Within MACE-MPA-0 (machine-learned potential), honeycomb sodium iridate is found to have a formation energy of -1.34 eV/atom.
FeO (space group Fm-3m) was studied in SevenNet-0 (machine-learned potential), where its volume equals 10.5 Å³/atom. When FeO (Fm-3m) is measured, the volume is 10.12 Å³/atom (298 K, diffraction).
Within GGA-PBE, cubic aluminium antimonide (space group F-43m, No. 216) (ε_biax = -3.6% in the (001) plane, all other strains zero) (remark: without LO-TO splitting) is found to have a highest zone-center phonon frequency of 334 cm-1. When unstrained AlSb (F-43m) is measured, the highest zone-centre phonon is 319 cm⁻¹ (infrared reststrahlen reflectivity).
CsCl-type CdLa was studied in r2SCAN+rVV10, where its bulk modulus equals 47 GPa.
Within PET-MAD-S 1.6 (machine-learned potential), rhombohedral GeHgTe2 (space group R-3m, No. 166) is found to have a shear modulus (Hill average) of 15.33 GPa, a Young's modulus (Hill average) of 41.66 GPa, an elastic constant C11 of 78.47 GPa, an elastic constant C12 of 34.85 GPa, an elastic constant C13 of 34.97 GPa and an elastic constant C33 of 75.78 GPa.
tetragonal Co2IN (space group P-4m2, No. 115) was studied in GGA-PBEsol, where its calculated band gap equals 0.00 eV.
In5As2Sb3 (space group R3m) was studied in PET-OMat-S (machine-learned potential), where its shear modulus (Hill average) equals 18.53 GPa, its Young's modulus (Hill average) equals 48.11 GPa, its elastic constant C11 equals 68.62 GPa, its elastic constant C12 equals 28.51 GPa, its elastic constant C13 equals 21.47 GPa and its elastic constant C33 equals 78.22 GPa.
La2CoFeO6 (space group P4/mmm) was studied in LDA+U, where its net magnetic moment equals 0.57 μB/atom.
Within MACE-MPA-0 (machine-learned potential), a sheet of Bi4S3Te3 (isotropic in-plane strain of +0.8%) is found to have an energy relative to the unstrained cell of 0.841 meV/atom and a mean in-plane stress, positive in tension of 0.537 N/m.
Within WC, orthorhombic digallium trisulfide (space group Imm2, No. 44) (pressure: 6 GPa) is found to have a volume of 19.0 Å³/atom. In experiments on Ga2S3 (Cc) at ambient pressure, the volume is 21.34 Å³/atom (294 K, diffraction).
Within PET-OMat-S+D3(BJ) (machine-learned potential), monoclinic gallium aluminum arsenide Ga2Al5As7 (space group C2, No. 5) is found to have a volume of 22.8 Å³/atom.
tetragonal hafnium germanate (space group P-421m, No. 113) was studied in SevenNet-0 (machine-learned potential), where its volume equals 11.2 Å³/atom. Experiment gives HfGeO4 (I41/a) a volume of 10.34 Å³/atom (diffraction).
Within revPBE, FePtPdNi (space group Cmmm) is found to have a density of states within about 0.2 eV of the Fermi level of 1.004 states/eV per atom, a spin polarisation near the Fermi level of -52.52 % and a largest spin moment on one atom of 3.095 μB.
Within GGA-PBE, low quartz (silicon(IV) oxide) is found to have a volume of 13.4 Å³/atom. In the lab, it shows a volume of 12.55 Å³/atom (diffraction).
rhombohedral scandium indium nitride ScInN2 (space group R-3m, No. 166) ((0001) biaxial strain, ε = -0.5%) was studied in PET-OMAD-S+D3(BJ) (machine-learned potential), where its energy relative to the unstrained cell equals 0.795 meV/atom and its mean in-plane stress, positive in tension equals -2.227 GPa.
Within PET-OMat-S (machine-learned potential), hexagonal iron niobium selenide FeNbSe4 (space group P-6m2, No. 187) (remark: doubtful: it includes the strain energy of another functional's geometry) is found to have a formation energy of -0.50 eV/atom.
orthorhombic sodium plumbite (space group P212121, No. 19) was studied in GGA-PBEsol, where its hole mass (harmonic mean over directions) equals 1.048 m_e, its shear modulus (Hill average) equals 20.81 GPa, its Young's modulus (Hill average) equals 50.33 GPa, its Poisson's ratio (Hill average) equals 0.209 and its longitudinal speed of sound in a polycrystal equals 3.157 km/s.
Within RPBE, a sheet of CuCrO4 is found to have a work function of 6.78 eV.
Within GGA-PBE, a sheet of cadmium tin oxide CdSn5O6 (remark: doubtful) is found to have an electron affinity of 2.60 eV.
Within GGA-PBEsol, tetragonal calcium zirconium lead oxide Ca2ZrPbO6 (space group P4/mmm, No. 123) (remark: without LO-TO splitting) is found to have a highest zone-center phonon frequency of 785 cm-1.
TlAuNAs (space group R3m) (at 3 GPa) was studied in r²SCAN, where its density of states at the Fermi level equals 0.524 states/eV per atom and its mean Fermi velocity equals 6.203 10⁵ m/s.
Within r²SCAN, orthorhombic titanium nickel silicide TiNiSi4 (space group Amm2, No. 38) (pressure: 7.5 GPa) is found to have a longest distance from Ni to its first shell of neighbours of 2.646 Å and a change in volume of -5.438 %.
Within GGA-PBEsol, trigonal magnesium zinc oxide MgZn2O3 (space group P3m1, No. 156) (ordering with P3m1 symmetry, 33% of pairs unlike) (remark: doubtful: it includes the strain energy of another functional's geometry) is found to have an energy relative to the P63mc order of -0.282 meV/atom.
HfCrN2 (space group P-3m1) was studied in HSE, where its calculated band gap equals 0.00 eV.